When AgInO2 (R-3m) is measured, the volume is 14.63 Å³/atom (diffraction).
Task: estimate the r2SCAN+D4 result for 3R-silver indium oxide.
Answer: atomic volume 14.7 Å^3/atom

Q: What does DFT (PBE) give for SnSi2Ge3 (I-4m2) (+2% biaxial strain in the (001) plane)?
A: The ΔE vs. the undeformed cell is 6.751 meV atom⁻¹ and the mean in-plane normal stress in the tension-positive convention is 2.097 GPa.

Q: What does DFT (PBEsol) give for ordered Ga0.5Al0.5Sb (Cm)?
A: The m_e* is 0.07 mₑ.

Q: What does r2SCAN meta-GGA give for CdAl (R-3m) (remark: doubtful: the k-mesh, or the interpolation on it, may be too coarse; without LO-TO splitting)?
A: The ω_max(Γ) is 182 cm⁻¹.

Q: What does WC give for ordered Hf0.5Ti0.5N (Pmmn) (+1.5% biaxial strain in the (001) plane)?
A: The mean density of states in a window of roughly ±0.2 eV centred on E_F is 0.383 states/eV per atom.

Q: What does MACE-MPA-0 (machine-learned potential) give for TiSiC2 (P3m1)?
A: The Hill-averaged shear modulus G_H is 73.25 GPa, the VRH-averaged elastic modulus E is 193.0 GPa, the elastic stiffness coefficient c11 is 312.0 GPa, the elastic stiffness coefficient c12 is 134.3 GPa, the elastic stiffness coefficient c13 is 102.3 GPa and the elastic stiffness coefficient c33 is 288.0 GPa.

Task: estimate the PBE+D3(BJ) result for CaHgCl4 (P-4m2).
Answer: theoretical density 4.112 g/cm^3, mean nearest-neighbor separation 2.634 Å, unit-cell parameter a 4.642 Å, c-axis length 7.168 Å and average distance from the Ca site to its 4 nearest neighbors 2.642 Å

Q: What does DFT (PBEsol) give for Na3MnCPO7 (P21/m) (-1% uniaxial strain along [001]) (remark: doubtful)?
A: The harmonic mean of the directional hole effective masses is 1.983 mₑ.

As measured, BaAlBO3F2 (P-62c) has an optical gap of 7.52 eV (UV absorption edge).
Task: estimate the WC result for BaAlBO3F2 (P-62c).
Answer: calculated direct gap E_g,dir 6.419 eV

Q: What does DFT (PBEsol) give for NiIn3 (Immm)?
A: The atomic volume is 20.5 Å^3/atom.

Task: estimate the r2SCAN meta-GGA result for NaScZn4P4 (P2/m).
Answer: m_e* 0.36 mₑ

Task: estimate the r2SCAN meta-GGA result for ilmenite-type zinc metasilicate (at 4.5 GPa).
Answer: calculated energy band gap 4.87 eV

Task: estimate the DFT (PBE) result for ordered Cd0.5Zn0.5Te (R3m).
Answer: incompressibility 38 GPa

Task: estimate the DFT-LDA result for ordered NbS1.5Se0.5 (P-6m2) (remark: doubtful).
Answer: mean density of states in a window of roughly ±0.4 eV centred on E_F 0.702 states/eV per atom

In the lab, unstrained SnPS3 (P21/c) shows a volume of 22.66 Å³/atom (diffraction).
Q: What does PET-OMat-S (machine-learned potential) give for paraelectric SnPS3 (-0.75% biaxial strain in the (001) plane)?
A: The atomic volume is 24.1 Å^3/atom.

Task: estimate the AM05 result for Pt3CdO6 (Cmmm) (remark: doubtful: it includes the strain energy of another functional's geometry).
Answer: enthalpy of formation -0.71 eV per atom

Task: estimate the PBE+D3(BJ) result for Sb4As3I3 (C2/m) (+1% biaxial strain in the (001) plane).
Answer: first-shell Sb bond distance (max.) 3.625 Å and lattice strain Δd/d_0 of the (001) planes -1.190 %

Q: What does rSCAN give for Rb2Sn2H5Br (P4/mmm) (at 4 GPa)?
A: The calculated energy band gap is 0.00 eV.

Q: What does PET-OMAD-S (machine-learned potential) give for ε-Ag3Sn (Pmmn) (+0.8% biaxial strain in the (001) plane)?
A: The ΔE vs. the undeformed cell is 0.590 meV atom⁻¹ and the mean in-plane normal stress in the tension-positive convention is 0.582 GPa.

Task: estimate the PBE+D3(BJ) result for AlB2N3 (P3m1).
Answer: unit-cell parameter a 2.692 Å, c-axis length 19.50 Å, theoretical density 2.459 g/cm^3 and mean nearest-neighbor separation 1.593 Å

Q: What does r2SCAN+D3(BJ)-ATM give for Pt3S2Se4 (P3m1) (+1.5% biaxial strain in the (0001) plane) (remark: doubtful: it relaxed to a cell whose proportions differ from the given one's by over 8%)?
A: The atomic volume is 20.5 Å^3/atom.

Q: What does EAM (force field) give for Mo2Co (Fm-3m) (remark: doubtful: the cell is unstable against strain in DFT)?
A: The incompressibility is 160 GPa.

Task: estimate the PET-OMat-S (machine-learned potential) result for Ba10P5ClBr4 (R-3m).
Answer: Hill-averaged shear modulus G_H 14.69 GPa, VRH-averaged elastic modulus E 36.93 GPa, elastic stiffness coefficient c11 50.40 GPa, elastic stiffness coefficient c12 15.44 GPa, elastic stiffness coefficient c13 15.53 GPa and elastic stiffness coefficient c33 36.49 GPa

Task: estimate the DFT (PBE) result for TaRuS4 (P21/c) (at 5 GPa).
Answer: unit-cell parameter a 5.904 Å, b 5.746 Å, c-axis length 5.800 Å, theoretical density 6.925 g/cm^3 and mean nearest-neighbor separation 2.360 Å